Co<sub>2</sub>(CO<sub>3</sub>)Br<sub>2</sub> (C2) by r2SCAN+rVV10 → cell volume per atom 16 Å³ per atom
CrSeCl (Pmmn) by r2SCAN (remark: the magnetic order is undecided) → highest magnetic moment on any atom 2.84 μ_B, J<sub>s</sub> 0.52 T, energy by which FM order is favored over the best competing order 0.0 meV per magnetic atom
FeCoPt (Imm2) by PBE → net magnetic moment μ 1.6 μB/atom
RbYCdTe3 (Cmcm) by r2SCAN+rVV10 → net magnetic moment μ 0.0 μB/atom
CsRbV2F6 (P-6m2) by r2SCAN → highest magnetic moment on any atom 2.15 μ_B, J<sub>s</sub> 0.00 T, energy by which FM order is favored over the best competing order -171 meV per magnetic atom
Cs<sub>6</sub>MgSi<sub>8</sub> (Pa-3) by HSE06 → calculated smallest valence-to-conduction band separation at the same k-point 2.39 eV
Mn<sub>2</sub>Co<sub>2</sub>B (Ibam) by r2SCAN → enthalpy of formation 0.0 eV/atom
CdGa2SiSb4 (I-42m) by HSE06 → calculated band gap 0.7 eV
Sr<sub>2</sub>TaVO<sub>6</sub> (C2/m) by PBE → highest magnetic moment on any atom 1.28 μ_B, J<sub>s</sub> 0.00 T, abs((N_↑ − N_↓)/(N_↑ + N_↓)) at E<sub>F</sub> 0.0 %, energy by which FM order is favored over the best competing order -38 meV per magnetic atom
Cs<sub>2</sub>CrO<sub>4</sub> (C2/m), compare: structure by LDA → LDA equilibrium volume 19.51 Å³ per atom, LDA-calculated formation enthalpy ΔH<sub>f</sub> at 0 K -2.267 eV/atom [measured: Cs2CrO4 (Pnma): volume = 20.71 Å³/atom (diffraction); Cs2CrO4 (orthorhombic, Pnma): formation enthalpy = -1429 kJ/mol]
Na<sub>2</sub>HgO<sub>2</sub> (I4/mmm) by PBE → net magnetic moment μ 0.0 μB/atom
NiGe(OH)<sub>6</sub> (R3) by r2SCAN+U+rVV10 → cell volume per atom 7 Å³ per atom